cubic iridium monosilicide (space group F-43m), pressure: 12 GPa by LDA → mean atomic volume 17.0 Å^3/atom [observed: IrSi (Pnma) at ambient pressure: volume = 13.99 Å³/atom (diffraction)]
trigonal Ru6Ir (space group P-3m1), (10-10) in-plane biaxial strain of +0.8% by r²SCAN → mean atomic volume 13.8 Å^3/atom
tetragonal Cs2SnPbCl6 (space group P4/mmm) by LDA → mean atomic volume 32.5 Å^3/atom
monoclinic Hf8C3N3 (space group Cm), Cm ordered phase, 50% dissimilar pairs by GGA-PBEsol → mean atomic volume 13.4 Å^3/atom
monoclinic ordered Zr0.5Ti0.5O2 (space group P2_1/m), pressure: 15 GPa by PET-OMat-S (machine-learned potential) → mean atomic volume 10.2 Å^3/atom
YAl2B3N6 (space group P-6m2) by r2SCAN+D3(BJ) → mean atomic volume 11.5 Å^3/atom
TiMo2CrB4 (space group Amm2), -2% biaxial strain in the (100) plane by PET-OMat-S (machine-learned potential) → mean atomic volume 9.6 Å^3/atom
PtNi3 (space group Cmmm) by PET-OMat-S (machine-learned potential) → mean atomic volume 12.2 Å^3/atom
rhombohedral AlB5N6 (space group R32), uniaxial strain ∥ [11-20]: -0.8% by GFN1-xTB (tight binding) (remark: doubtful: it relaxed to a cell whose proportions differ from the given one's by over 8%) → mean atomic volume 10.4 Å^3/atom
PdNiSi2 (space group P21/m), +0.5% biaxial strain in the (001) plane by PET-OMAD-S (machine-learned potential) → mean atomic volume 13.3 Å^3/atom
Pb2HfSnO6 (space group P4mm) by GGA-PBEsol → mean atomic volume 13.9 Å^3/atom
Ga3B2P3Sb2 (space group R3m), at 4 GPa by PET-OMAD-S (machine-learned potential) → mean atomic volume 18.3 Å^3/atom
monoclinic ordered Zr0.5Ti0.5Si0.5Ge0.5 (space group Pm) by LDA → mean atomic volume 16.1 Å^3/atom
CaZr2Pb2 (space group P4/nmm) by GGA-PBEsol → mean atomic volume 27.8 Å^3/atom
cubic tetramanganese nitride (space group P-43m) by PET-OMat-S (machine-learned potential) → mean atomic volume 11.2 Å^3/atom [observed: Mn4N (Pm-3m): volume = 11.57 Å³/atom (diffraction)]
LiCaGa (space group P-6m2), -0.8% biaxial strain in the (0001) plane by PET-OMat-S (machine-learned potential) → mean atomic volume 23.4 Å^3/atom
monoclinic In2GaAl3P3As3 (space group Cm) by r²SCAN → mean atomic volume 23.3 Å^3/atom
cubic niobium(IV) carbide (space group F-43m) by GGA-PBE → mean atomic volume 14.1 Å^3/atom [observed: NbC (Fm-3m): volume = 11.16 Å³/atom (diffraction)]
tetragonal CsKMgS2 (space group P-4m2) by r²SCAN → mean atomic volume 30.5 Å^3/atom
orthorhombic Fe4Co3Pt (space group Cmmm) by PET-OMat-S (machine-learned potential) → mean atomic volume 12.2 Å^3/atom
monoclinic ordered Sn0.2Ge0.8Se0.2Te0.8 (space group Cm), (010) in-plane biaxial strain of -2% by r²SCAN → mean atomic volume 27.3 Å^3/atom
InGa2N3 (space group P63mc) by GGA-PBEsol → mean atomic volume 12.7 Å^3/atom
trigonal Sn2CdSeTe2 (space group P3m1) by GGA-PBE → mean atomic volume 30.1 Å^3/atom
petedunnite (CaZnSi2O6) (space group C2/c) by GGA-PBEsol → mean atomic volume 11.1 Å^3/atom [observed: volume = 11.18 Å³/atom (diffraction)]
rutile CrO2 (space group P42/mnm), started as rutile by GGA-PBEsol → mean atomic volume 9.3 Å^3/atom [observed: volume = 9.50 Å³/atom (diffraction)]
trigonal Hf2VSe6 (space group P-3m1) by rev-vdW-DF2 (remark: doubtful) → mean atomic volume 23.0 Å^3/atom
monoclinic ordered Ta0.5Nb0.5N (space group Pm), uniaxial strain ∥ [100]: +2% by PET-OMat-S (machine-learned potential) → mean atomic volume 11.8 Å^3/atom
hexagonal Zr3Fe4Sb2 (space group P-62m), uniaxial strain ∥ [11-20]: +1.5% by MACE-MPA-0 (machine-learned potential) → mean atomic volume 17.9 Å^3/atom
rhombohedral ordered Ta1.5Nb1.5Si (space group R32) by GGA-PBEsol → mean atomic volume 16.3 Å^3/atom
cubic indium(I) oxide (space group Pn-3m) by GGA-PBEsol → mean atomic volume 21.2 Å^3/atom
MgZnSi2As4 (space group I-4), -3.6% uniaxial strain along [110] by MACE-MPA-0 (machine-learned potential) → mean atomic volume 23.0 Å^3/atom
WMoS2Se2 (space group P3m1), at 1 GPa by GFN1-xTB (tight binding) → mean atomic volume 17.8 Å^3/atom